Calculated properties

formula; space group; observed; theory; remark; formation energy from the elements [eV per atom]
AgGa4; Ccce; -; DFT-PBE; -; 0.02
FeNi7; Cmmm; -; PET-OMat-S (machine-learned potential); -; -0.04
AgSnTeSe; R3m; -; PBE+D3(BJ); doubtful: it includes the strain energy of another functional's geometry; -0.24
AsInLaZn2; P4/nmm; -; PET-OMat-S (machine-learned potential); -; -0.45
C6NbTa3Ti2; Pm; -; SCAN; doubtful: it includes the strain energy of another functional's geometry; -0.79
BaSrHfZrO6; Pmmm; -; DFT-PBEsol; -; -3.37
MoN2Zr; P-3m1; -; DFT-PBEsol; -; -1.05
YTaO4; P-4m2; YTaO4 (M' monoclinic, P2/c): formation enthalpy = -2067 kJ/mol (powder, 298 K, oxide melt solution calorimetry with literature oxide enthalpies); DFT-r2SCAN; doubtful: it includes the strain energy of another functional's geometry; -3.36
Ruddlesden–Popper Li2Nb2O7Sr; I4/mmm; -; r2SCAN+rVV10; -; -2.96
CMgSnTe; R3m; -; PET-MAD-S 1.6 (machine-learned potential); -; 0.46
PbBi2ZrO6; I-42m; -; AM05; doubtful: it includes the strain energy of another functional's geometry; -1.38
AsBr6Cs2Li; P4/mmm; -; PET-MAD-S 1.6 (machine-learned potential); -; -1.47